Simulation summary

baddeleyite-type titanium dioxide, biaxial ε∥ = +1%, (100) plane by rSCAN (remark: doubtful: it includes the strain energy of another functional's geometry) → strain energy per atom 0.831 meV per atom
Ge3C in R3m, pressurized to 12 GPa by GFN1-xTB (tight binding) → electronic DOS g(EF) 0.123 states/eV per atom
Ti2MoN3 in P-3m1 by GGA-PBEsol → E_f -1.43 eV atom⁻¹
AlB5N4P2 in Amm2 by GFN1-xTB (tight binding) → V/N 11.7 Å³/atom
ordered Ge2Sn0.5Si0.5N4 in R3m, biaxial ε∥ = -1%, (0001) plane by GGA-PBEsol → hole conductivity effective mass (directional harmonic mean) 0.686 m_0, strain energy per atom 3.873 meV per atom, average in-plane stress (tensile positive) -5.923 GPa
ordered ZnS0.5Se0.5 in P3m1, biaxial ε∥ = +2%, (0001) plane by GGA-PBEsol → V/N 21.4 Å³/atom
Tl2As2SnS6 in P-3, +1.2% biaxial strain in the (0001) plane by PET-OMAD-S (machine-learned potential) → V/N 25.3 Å³/atom; vs experiment: unstrained Tl2As2SnS6 (P-3): volume = 25.17 Å³/atom (diffraction)
Sr2HfRuO6 in P4/mmm by GGA-PBE → V/N 13.3 Å³/atom
RbThCuS3 in Cmcm by optB86b-vdW → computed min. direct gap 2.059 eV
Ru3Ir2Co in C2/m, biaxial ε∥ = -1%, (100) plane by GGA-PBEsol (remark: doubtful) → magnetic moment per atom 0.02 μB per atom
Lu3Co6Ni2Ga in P6_3/mmc by GGA-PBE → computed band gap on the k-point mesh, which may exceed the true gap (0 if below 0.1 eV) 0.00 eV
quaternary Heusler MnCoNiSn in F-43m by GGA-PBEsol → mean density of states in a window of roughly ±0.2 eV centred on EF 0.871 states/eV per atom, mean Fermi velocity ⟨vF⟩ 3.200 10⁵ m/s, spin polarization around the Fermi energy -45.19 %, largest atomic spin magnetic moment 3.377 μ_B
GeSi3O8 in C2, -1% uniaxial strain along [001] by GGA-PBEsol → maximum distance from O to its first-shell neighbors 1.743 Å, avg. transverse strain εT -0.051 %
A15 niobium-tin in Pm-3n by GGA-PBEsol → mean density of states in a window of roughly ±0.2 eV centred on EF 1.448 states/eV per atom
TiTa8AlC6 in P-6m2, -3% axial strain in the [11-20] direction by GGA-PBE (remark: doubtful: the cells may differ in a second way, such as a distortion that only some of them made, so their differences needn't come from the stated change) → magnetic moment per atom 0.04 μB per atom
GaAlO3 in R-3 by MACE-MPA-0+D3(BJ) (machine-learned potential) → E_f -2.67 eV atom⁻¹
W2CrReO12 in Imm2 by GGA-PBEsol → magnetic moment per atom 0.03 μB per atom
Bi2FeAlO6 in R3, biaxial ε∥ = +1%, (0001) plane by vdW-DF-cx (remark: not the ground state) → CBM effective mass 4.18 m_0
BaSr2MgGe2O8 in P-3m1, biaxial ε∥ = -3%, (0001) plane by rigid-ion Morse (force field) → strain energy per atom 16.30 meV per atom, average in-plane stress (tensile positive) -6.437 GPa
ReSSe, 2D sheet by PET-OMAD-S (machine-learned potential) → E_f -0.36 eV atom⁻¹
Sb2GaAs3 in I-4m2 by DFT-LDA → theoretical density 5.465 g/cc, average nearest-neighbor distance 2.584 Å, lattice constant a 3.946 Å, unit-cell parameter c 21.00 Å, average distance from the Sb site to its 4 nearest neighbors 2.751 Å
ScGe2SbTe5 in P3m1, biaxial ε∥ = +3%, (0001) plane by rev-vdW-DF2 → V/N 30.2 Å³/atom
MgHgZnS3 in P3m1, biaxial ε∥ = -0.8%, (0001) plane by GGA-PBEsol → strain energy per atom 1.012 meV per atom, average in-plane stress (tensile positive) -0.835 GPa
monoclinic hafnium oxide, biaxial ε∥ = -1.5%, (010) plane by WC → CBM effective mass 1.16 m_0